PBE+D3(BJ) predicts that monoclinic RbH₂PO₄ [#14] has a theoretical lowest direct band-gap energy E_dir of 5.157 eV.
PBE0 predicts that SiGe [P-6m2] (-0.8% biaxial strain in the (0001) plane) has a theoretical lowest direct band-gap energy E_dir of 1.988 eV.
DFT (r2SCAN) predicts that TiO2(B) [C2/m] (-1% uniaxial strain along [010]) has a theoretical lowest direct band-gap energy E_dir of 3.424 eV. Measurements on unstrained TiO2 (anatase, I41/amd) find a smallest direct gap of 3.5 eV.
DFT (r2SCAN) gives WSeS [P-3m1] (+2.4% uniaxial strain along [1-100]) a theoretical lowest direct band-gap energy E_dir of 0.892 eV. As measured, WSeS (alloy, P63/mmc) has an optical gap of 1.77 eV (1 layer, micro-photoluminescence peak).
HSE06@PBE predicts that Ge5HfN8 [F-43m] has a theoretical lowest direct band-gap energy E_dir of 2.535 eV.
rSCAN predicts that ZrOSe [#216] has a theoretical lowest direct band-gap energy E_dir of 1.655 eV.
DFT-PBE gives ilmenite-type ZnGeO₃ (-1% [11̄00] uniaxial strain) a theoretical lowest direct band-gap energy E_dir of 2.238 eV.
PBE0@PBE gives AgZnF₃ [#62] a theoretical lowest direct band-gap energy E_dir of 4.321 eV.